- Li5OBr3 (Immm): r2SCAN meta-GGA static εr 18.2
- monoclinic lithium superoxide (LiO2) (No. 12): r2SCAN+rVV10 static εr 6.3
- orthorhombic dicesium trisulfide (Cs2S3) (No. 36): r2SCAN+rVV10 static εr 6.9
- Cs3LiAg2Te3 (Cmcm): r2SCAN+rVV10 static εr 8.0
- cubic sodium thioantimonate (Na3SbS4) (No. 217): GGA-PBEsol static εr 13.9
- orthorhombic lanthanum(III) tungstate (La2W3O12) (No. 60): r2SCAN meta-GGA static εr 6.7
- Cs2PbBi2Te5 (R3m): r2SCAN+rVV10 static εr 36.2
- hexagonal samarium phosphate (SmPO4) (No. 180): r2SCAN meta-GGA static εr 8.0 [experiment: SmPO4 (P21/c): static permittivity = 11.1 (ceramic, at microwave frequency)]
- orthorhombic B2 Ca3 N4 (No. 64): r2SCAN meta-GGA static εr 12.9
- monoclinic Al1 Mo1 O4 (No. 12): DFT-LDA static εr 29.2
- rhombohedral Cs1 Li1 Pb2 Te3 (No. 160): r2SCAN meta-GGA static εr 25.9
- YAB (YAB): r2SCAN meta-GGA static εr 10.2 [experiment: static permittivity = 11.7 (in the basal plane, 295 K, parallel-plate capacitor)]